## TiTaW2 (space group P4/mmm, #123)
DFT (PBEsol) results
elastic tensor component C13: 192.2 GPa
elastic tensor component C33: 318.9 GPa
elastic tensor component C44: 65.37 GPa
direction-averaged Drude plasma frequency: 8.035 eV
in-plane Drude plasma frequency: 7.940 eV
Drude ħω_p (c-axis component): 8.220 eV

## HfNbCN (space group P3m1, #156)
DFT (PBEsol) results
elastic tensor component C13: 144.0 GPa
elastic tensor component C33: 593.2 GPa
elastic tensor component C44: 124.8 GPa
direction-averaged Drude plasma frequency: 3.412 eV
in-plane Drude plasma frequency: 2.783 eV
Drude ħω_p (c-axis component): 4.409 eV

## RhCoNiAl3 (space group P4mm, #99)
DFT (PBEsol) results
elastic tensor component C13: 153.8 GPa
elastic tensor component C33: 257.6 GPa
elastic tensor component C44: 131.1 GPa
largest atomic spin magnetic moment: 0.425 μB
direction-averaged Drude plasma frequency: 4.605 eV
in-plane Drude plasma frequency: 4.852 eV

## hcp Lu
DFT (PBEsol) results
elastic tensor component C13: 23.48 GPa
elastic tensor component C33: 100.1 GPa
elastic tensor component C44: 34.34 GPa
polycrystalline Poisson's ratio ν (Hill average): 0.215
longitudinal sound velocity vl (polycrystalline): 3.043 km/s
polycrystalline shear wave velocity: 1.834 km/s
experimental value: C13 28 GPa (hcp, single crystal, 300 K), C33 80.9 GPa (295 K, measured values compiled by Hearmon), C44 26.79 GPa (hcp, single crystal, 300 K), Poisson's ratio 0.27, longitudinal speed of sound 2.765 km/s (293 K), transverse speed of sound 1.574 km/s (293 K)

## TaRhAl2 (space group P4/mmm)
DFT (r2SCAN) results
elastic tensor component C13: 140.4 GPa
elastic tensor component C33: 240.8 GPa
elastic tensor component C44: 118.7 GPa
polycrystalline Poisson's ratio ν (Hill average): 0.311
longitudinal sound velocity vl (polycrystalline): 5.587 km/s
polycrystalline shear wave velocity: 2.927 km/s

## SiTaC2 (space group R-3m, #166)
DFT (PBEsol) results
elastic tensor component C13: 129.1 GPa
elastic tensor component C33: 580.0 GPa
elastic tensor component C44: 140.3 GPa
direction-averaged Drude plasma frequency: 5.819 eV
in-plane Drude plasma frequency: 5.544 eV
Drude ħω_p (c-axis component): 6.334 eV

## Ru2CuNi (space group P3m1, #156)
DFT (PBEsol) results
elastic tensor component C13: 150.0 GPa
elastic tensor component C33: 409.3 GPa
elastic tensor component C44: 82.09 GPa
direction-averaged Drude plasma frequency: 5.559 eV
in-plane Drude plasma frequency: 5.824 eV
Drude ħω_p (c-axis component): 4.990 eV

## α-cristobalite SiO2 (space group P4_12_12, #92)
DFT (PBEsol) results
elastic tensor component C13: -7.07 GPa
elastic tensor component C33: 45.31 GPa
elastic tensor component C44: 71.06 GPa
polycrystalline Poisson's ratio ν (Hill average): -0.230
longitudinal sound velocity vl (polycrystalline): 5.485 km/s
polycrystalline shear wave velocity: 4.225 km/s
experimental value: C13 -4.4 GPa (single crystal, Brillouin scattering), C33 42.4 GPa (single crystal, Brillouin scattering), C44 67.2 GPa (Brillouin scattering), Poisson's ratio -0.164 (Hill average of Brillouin-scattering elastic constants); SiO2 (amorphous): transverse speed of sound 3764 m/s (293 K, fused silica); SiO2 (amorphous, fused quartz): longitudinal speed of sound 5970 m/s, or 5.97 km/s (ultrasound)

## TiNbN2 (space group P-6m2)
DFT (PBEsol) results
elastic tensor component C13: 116.4 GPa
elastic tensor component C33: 790.4 GPa
elastic tensor component C44: 147.3 GPa
polycrystalline Poisson's ratio ν (Hill average): 0.243
longitudinal sound velocity vl (polycrystalline): 8.928 km/s
polycrystalline shear wave velocity: 5.200 km/s

## NbW3 (space group P4/mmm, #123)
DFT (PBEsol) results
elastic tensor component C13: 183.6 GPa
elastic tensor component C33: 491.7 GPa
elastic tensor component C44: 115.7 GPa
direction-averaged Drude plasma frequency: 7.317 eV
in-plane Drude plasma frequency: 7.281 eV
Drude ħω_p (c-axis component): 7.389 eV

## ZrTaC2 (space group P4/mmm)
DFT (r2SCAN) results
elastic tensor component C13: 119.3 GPa
elastic tensor component C33: 633.7 GPa
elastic tensor component C44: 195.1 GPa
direction-averaged Drude plasma frequency: 6.509 eV
in-plane Drude plasma frequency: 6.387 eV
Drude ħω_p (c-axis component): 6.745 eV

## AgAl (space group P63/mmc)
DFT (r2SCAN) results
elastic tensor component C13: 64.63 GPa
elastic tensor component C33: 198.3 GPa
elastic tensor component C44: 34.44 GPa
direction-averaged Drude plasma frequency: 7.098 eV
in-plane Drude plasma frequency: 7.255 eV
Drude ħω_p (c-axis component): 6.774 eV

## TaNbC2 (space group P-6m2)
DFT (PBEsol) results
elastic tensor component C13: 151.8 GPa
elastic tensor component C33: 740.3 GPa
elastic tensor component C44: 64.94 GPa
direction-averaged Drude plasma frequency: 5.397 eV
in-plane Drude plasma frequency: 5.744 eV
Drude ħω_p (c-axis component): 4.625 eV

## NiPtAl (space group I4mm, #107)
DFT (PBEsol) results
elastic tensor component C13: 184.1 GPa
elastic tensor component C33: 241.7 GPa
elastic tensor component C44: 116.2 GPa
direction-averaged Drude plasma frequency: 5.688 eV
in-plane Drude plasma frequency: 5.615 eV
Drude ħω_p (c-axis component): 5.833 eV

## VZr2N3 (space group I4/mmm, #139)
DFT (PBEsol) results
remark: not the ground state
elastic tensor component C13: 109.8 GPa
elastic tensor component C33: 504.2 GPa
elastic tensor component C44: 103.9 GPa
largest atomic spin magnetic moment: 0.921 μB
direction-averaged Drude plasma frequency: 5.991 eV
in-plane Drude plasma frequency: 6.963 eV

## VWCN (space group P3m1, #156)
DFT (PBEsol) results
elastic tensor component C13: 149.9 GPa
elastic tensor component C33: 907.8 GPa
elastic tensor component C44: 272.2 GPa
direction-averaged Drude plasma frequency: 2.154 eV
in-plane Drude plasma frequency: 2.218 eV
Drude ħω_p (c-axis component): 2.018 eV